Within r2SCAN, the vanadium molybdenum hydride V2Mo2H (space group #115) is found to have an average volume per atom of 12 Å^3/atom.
pyrite-type RuS2 (space group #205) was studied in HSE06, where its ω_max(Γ) in HSE06 without LO-TO splitting equals 467 1/cm, its maximum IR mode intensity calculated with HSE06 equals 579 km/mol per formula unit, its ΣI_IR/V (all modes, HSE06) equals 15.87 km/mol per Å³, its relative contribution of the most intense peak to the total infrared intensity at the HSE06 level equals 83 % and its HSE06 frequency of the most intense IR mode equals 397 1/cm.
Sb2Te2Se (space group #164) was studied in r2SCAN+rVV10, where its average volume per atom equals 31 Å^3/atom. In the lab, Sb2Te2Se (R-3m) shows a volume of 30.32 Å³/atom (302 K, diffraction).
Within r2SCAN, the scandium aluminum boride Sc4AlB6 (space group #65) is found to have a bulk modulus B of 155 GPa.
InSbSeS2 (space group Pnma) was studied in r2SCAN+rVV10, where its average volume per atom equals 25 Å^3/atom.
Within r2SCAN, rutile GeO2 (space group P42/mnm) (temperature: 300, grain: 20) is found to have a κL,c(300 K) from DFT (r2SCAN) + phonon BTE of 62.22 W/(m·K). As measured, GeO2 (P42/mnm) has a thermal conductivity of 52.9 W/(m K) (film, 1100 nm, along c, 300 K, time-domain thermoreflectance).
the zinc beryllium sulfide ZnBeS2 (space group #115) was studied in HSE06, where its average volume per atom equals 17 Å^3/atom.
Within r2SCAN, B-Ta2O5 (space group #15) is found to have a formation energy of -3.1 eV/atom. Measurements on Ta2O5 (β, orthorhombic) find a formation enthalpy of -2045.3 kJ/mol, or -3.0283 eV/atom.
the magnesium iron arsenide MgFe2As2 (space group #115) was studied in r2SCAN, where its bulk modulus B equals 65 GPa.
Within r2SCAN, SnSe2 (space group P-3m1) (carriers: holes, per-atom: 0.1) is found to have a r2SCAN Tc for p-type doping of 0.1 holes per atom of 0.4 K, an anisotropic Tc at a doping of 0.1 holes per atom (r2SCAN) of 0.4 K, a r2SCAN electron-phonon coupling constant λ at a doping of 0.1 holes per atom of 0.45 and a r2SCAN ωln for hole doping of 0.1 per atom of 6.0 meV.
Within r2SCAN, the (10-12) face of strontium beryllium silicide SrBeSi (space group #194) is found to have a vacuum work function of 3.2 eV.
the magnesium vanadium oxide Mg4VO5 (space group #194) was studied in r2SCAN+U, where its bulk modulus B equals 170 GPa.
The (100) face of K3TlZn2Si2Te8 (space group #16) was studied in r2SCAN, where its surface formation energy equals 0.2 J m⁻².
Fr2Si4O9 (space group #12) (temperature: 300) was studied in Boltzmann equation in the hybrid HSE06, where its avg. phonon linewidth/frequency (300 K, BTE, HSE06) equals 12.26 %.
Within r2SCAN+rVV10, RbPrSiSe4 (space group #4) is found to have a frequency ω of the phonon with the highest Raman intensity of 231 1/cm, an absolute Raman efficiency of the dominant line at wavenumbers greater than 50 cm⁻¹ of 720.6 10⁻⁹ per cm and steradian, a total Raman scattering efficiency above 50 cm⁻¹ (excluding LO modes) of 1952.7 10⁻⁹ per cm and steradian, an area fraction of the strongest peak in the Raman spectrum of 37 % and a highest Γ-point phonon frequency without LO–TO splitting of 455 1/cm.
Within r2SCAN, of the electrons alone, at long wavelengths, the calcium niobium oxide Ca2Nb2O7 (space group #9) is found to have an optical birefringence of 0.015 and a refractive index of 2.214. When Ca2Nb2O7 (phase not stated) is measured, the refractive index is 2.17 (single crystal, greatest principal value).